Sr(ClO2)2 (Ccce): theory against experiment

### Volume
| source | value | notes |
|---|---|---|
| SevenNet-l3i5+D3(BJ) (machine-learned potential) | 15.78 Å³/atom | calculated |
| PET-OMAD-S+D3(BJ) (machine-learned potential) | 15.1 Å³/atom | calculated |
| r2SCAN+rVV10 | 15.38 Å³/atom | calculated |
| r2SCAN meta-GGA | 16.15 Å³/atom | calculated |
| rev-vdW-DF2 | 15.8 Å³/atom | calculated |
| rVV10 | 15.97 Å³/atom | calculated |
| HSE06+D3 | 16.46 Å³/atom | calculated |
| r2SCAN+D3(BJ) | 15.5 Å³/atom | calculated |
| PBEsol+D3 | 15.24 Å³/atom | calculated |
| experiment | 16.28 Å³/atom | 293 K, diffraction |